{"formula": "Al4La4SeS", "sg": "C2/m", "xc": "PBEsol+D3(BJ)", "remark": "doubtful: it includes the strain energy of another functional's geometry", "energy of mixing ΔE_mix (reference states: La2Al2Se and La2Al2S, both in space group R-3m) [meV/atom]": 2.349}
{"formula": "MgZn3S2Se2", "sg": "R3m", "xc": "LDA", "mean atomic volume [Å^3/atom]": 21}
{"formula": "scheelite NbLaO4", "xc": "r²SCAN", "mean atomic volume [Å^3/atom]": 14, "experiment": "NbLaO4 (C2/c): volume 13.95 Å³/atom (diffraction)"}
{"formula": "rock-salt CsF", "case": "-0.8% axial strain in the [001] direction", "xc": "PBEsol", "lowest zone-centre optic mode frequency (negative when imaginary) [cm-1]": 115.4}
{"formula": "Y2Cu3Ga", "sg": "Cm", "xc": "optPBE-vdW", "electronic density of states near the Fermi level (within about 0.2 eV) [states/eV per atom]": 0.661}
{"formula": "Al5Ag3", "sg": "P2/m", "xc": "HSE12s+SOC", "computed band gap [eV]": 0.0}
{"formula": "V3MgN", "sg": "Pm-3m", "xc": "vdW-DF", "mean atomic volume [Å^3/atom]": 13}
{"formula": "PtAgMg2Sb2", "sg": "P-4m2", "xc": "PET-OMAD-S (machine-learned potential)", "B0 [GPa]": 72}
{"formula": "mohite (SnCu2S3)", "case": "P = 6 GPa", "xc": "PBEsol", "first-shell Sn bond distance (max.) [Å]": 2.470, "dilatation ΔV/V [%]": -6.314}
{"formula": "Ag2PbSe2", "sg": "P-3m1", "xc": "r²SCAN", "E_f [eV per atom]": -0.3}
{"formula": "Ca3Te2Se", "sg": "Immm", "xc": "HSE06", "lowest zone-centre optic mode frequency (negative when imaginary) [cm-1]": 76.39}
{"formula": "CrIn4", "sg": "Im-3m", "xc": "r²SCAN", "electronic density of states near the Fermi level (within about 0.2 eV) [states/eV per atom]": 0.169}